{"formula": "AlIn₃N₃As", "sg": "#156", "xc": "PBEsol+D3", "density of states within about 0.2 eV of the Fermi energy [states/eV per atom]": 0.164}
{"formula": "HfSnSe3Te", "sg": "Cm", "case": "+1% biaxial strain in the (100) plane", "xc": "PBE+D3(BJ)", "density of states within about 0.2 eV of the Fermi energy [states/eV per atom]": 0.328, "half-trace of the in-plane stress tensor (compression negative) [GPa]": 0.896}
{"formula": "MoGeSi", "sg": "#107", "case": "+2% biaxial strain parallel to (001)", "xc": "DFT-LDA", "remark": "doubtful", "density of states within about 0.2 eV of the Fermi energy [states/eV per atom]": 0.137}
{"formula": "L10 MnPt", "case": "P = 10 GPa, initial space group Cmmm", "xc": "DFT (PBEsol)", "density of states within about 0.2 eV of the Fermi energy [states/eV per atom]": 0.851, "spin polarization around the Fermi energy [%]": 11.30, "highest spin moment of any atom [μ_B]": 3.413, "lab value": "MnPt (P4/mmm) at ambient pressure: ordered moment = 4.3 μB (powder, for Mn, 295 K, neutron diffraction)"}
{"formula": "MnCo₂Fe₃", "sg": "#164", "xc": "AM05", "density of states within about 0.2 eV of the Fermi energy [states/eV per atom]": 1.029, "spin polarization around the Fermi energy [%]": 31.12, "highest spin moment of any atom [μ_B]": 2.552}
{"formula": "CoFe₃B₄", "sg": "#6", "case": "+2% axial strain in the [001] direction", "xc": "DFT (r2SCAN)", "density of states within about 0.2 eV of the Fermi energy [states/eV per atom]": 0.568, "spin polarization around the Fermi energy [%]": -30.49, "highest spin moment of any atom [μ_B]": 2.106, "energy relative to the unstrained structure [meV per atom]": 2.846, "stress along the uniaxial loading direction (positive for tension) [GPa]": 5.834}
{"formula": "PtVTe₄", "sg": "#10", "case": "under 8 GPa", "xc": "rev-vdW-DF2", "density of states within about 0.2 eV of the Fermi energy [states/eV per atom]": 0.542, "spin polarization around the Fermi energy [%]": 36.20, "highest spin moment of any atom [μ_B]": 1.450}
{"formula": "CoTiSi", "sg": "#189", "case": "-4.5% biaxial strain parallel to (0001)", "xc": "DFT (PBEsol)", "density of states within about 0.2 eV of the Fermi energy [states/eV per atom]": 0.542, "energy relative to the unstrained structure [meV per atom]": 60.27, "half-trace of the in-plane stress tensor (compression negative) [GPa]": -17.95}